[rigid-ion Morse (force field)] orthorhombic ordered Ge0.5Si0.5O2 [Cmmm], (001) in-plane biaxial strain of +1.6%, no out-of-plane cell relaxation: softest optical mode frequency at q = 0 (negative if unstable) = 177.2 1/cm
[r²SCAN] orthorhombic In8CuAg3 [C222]: mean atomic volume = 22 Å3/atom
[PET-OMat-S (machine-learned potential)] trigonal PtTa4C4Sn [P3m1]: formation enthalpy = 0.1 eV/atom
[SevenNet-l3i5 (machine-learned potential)] Hf2PtCu [P4/mmm]: mean atomic volume = 18 Å3/atom
[SevenNet-0 (machine-learned potential)] 4H diamond (C) [P63/mmc]: mean atomic volume = 6 Å3/atom [measured: C (Fd-3m): volume 5.67 Å³/atom (293 K, diffraction)]
[GGA-PBEsol] cubic CoRu [Pm-3m]: density = 11.08 g cm⁻³, mean nearest-neighbour distance = 2.497 Å, lattice constant a = 2.883 Å, min. NN distance for Ru = 2.497 Å
[r²SCAN] stannite Cu2HgSnSe4 [I-42m]: formation enthalpy = -0.3 eV/atom
[rVV10] tetragonal SnCdO2 [P4/nmm]: mean atomic volume = 17 Å3/atom
[PET-OMAD-S+D3(BJ) (machine-learned potential)] TeSe5 [C2], C2 order with 17% unlike pairs: mean atomic volume = 24 Å3/atom
[PBE+U] orthorhombic FeAgF4 [Cmmm], -0.5% uniaxial deformation along [100]: mean atomic volume = 15 Å3/atom
[GGA-PBE] cubic ordered BaZr0.5Ti0.5O3 [Fm-3m], P = 10 GPa: direction-averaged optical dielectric constant = 5.595, long-wavelength index of refraction (isotropic average) = 2.365, signed birefringence (nε − nω) = 0.000
[MACE-MPA-0 (machine-learned potential)] cubic perovskite barium germanate: formation enthalpy = -2.2 eV/atom
[HSE] triclinic Al2Ga3InP2As4 [P1], P1 ordered phase, 50% dissimilar pairs: theoretical Eg = 1.9 eV
[GGA-PBEsol] Zn3CdS2SeTe [Cm], +1.5% biaxial strain in the (001) plane: mean atomic volume = 24 Å3/atom
[PET-OMat-S (machine-learned potential)] B27 titanium monosilicide, P = 5 GPa: mean atomic volume = 14 Å3/atom
[SevenNet-l3i5+D3(BJ) (machine-learned potential)] tetragonal zinc oxide [P42/mnm]: mean atomic volume = 13 Å3/atom [measured: ZnO (P63mc): volume 11.90 Å³/atom (298 K, diffraction)]
[GGA-PBEsol] Nb2CN [R-3m], -1% biaxial strain in the (10-10) plane: lattice parameter c = 15.18 Å, density = 8.227 g cm⁻³, mean nearest-neighbour distance = 2.176 Å, minimum first-shell distance around C = 2.152 Å, longest C bond length in the first coordination shell = 2.163 Å, out-of-plane strain normal to (10-10) = 0.731 %
[GGA-PBEsol] orthorhombic W3NbTa2 [Cmmm], biaxially strained by +2% in the (001) plane: mean atomic volume = 17 Å3/atom
[PBE+U] monoclinic VNaSe2O8 [C2/m]: lattice constant a = 8.555 Å, unit-cell parameter b = 5.505 Å, lattice parameter c = 7.364 Å, conventional unit cell angle β = 90.50 °
[GGA-PBE] C5Si11 [Pm]: mean atomic volume = 14 Å3/atom
[GGA-PBEsol] CuO [P42/mmc], +1.5% shear strain between [110] and [001]: density of states N(E) averaged over approximately EF ± 0.2 eV = 0.547 states/eV per atom, mean carrier speed at the Fermi energy = 3.028 10⁵ m/s, strain-induced change in total energy = 0.019 meV atom⁻¹, τ = 0.030 GPa
[DFT-LDA] tetragonal ordered Sn0.5Si0.5O2 [P-421m], same cell size and shape as SnGeO4: reciprocal of the direction-averaged inverse hole effective mass = 1.604 m0
[GGA-PBEsol] trigonal PbSbAsO6 [P312], biaxially strained by -1.2% in the (0001) plane: strain-induced change in total energy = 3.771 meV atom⁻¹, ⟨σ∥⟩ (tension positive) = -3.574 GPa
[PBE+D3(BJ)] orthorhombic SbB3N4 [Pmm2]: density of states N(E) averaged over approximately EF ± 0.2 eV = 0.218 states/eV per atom